With hybrid DFT (HSE06), we obtain for trigonal BaSi2 in P-3m1 (biaxially strained by +1.5% in the (10-10) plane) an average volume per atom of 26.0 Å³ per atom. As measured, unstrained BaSi2 (P-3m1) has a volume of 25.20 Å³/atom (diffraction).
With PET-OMat-S (machine-learned potential), we obtain for CdHgS2 in R3m (at 3 GPa) a lowest zone-centre optic mode frequency (negative when imaginary) of 21.86 cm⁻¹.
With SevenNet-0 (machine-learned potential), we obtain for CdIn4P4Se in R3m (remark: without LO-TO splitting) a highest optical phonon frequency at Γ of 318 cm⁻¹.
With GLLB-SC, we obtain for HP3-SiS2 (biaxially strained by -1.6% in the (110) plane) a calculated band gap of 5.27 eV.